First-principles data

Within r²SCAN, BaTa2O6 (space group P-31m) is found to have a mean atomic volume of 15.7 A^3/atom.
Within LDA, L10 PdHg is found to have a mean atomic volume of 16.4 A^3/atom. In the lab, it shows a volume of 16.91 Å³/atom (diffraction).
Mg3Te2Se (space group Cmc2_1) was studied in r2SCAN+rVV10, where its mean atomic volume equals 30.7 A^3/atom.
LiV15C8 (space group Cm) was studied in r²SCAN, where its mean atomic volume equals 10.8 A^3/atom.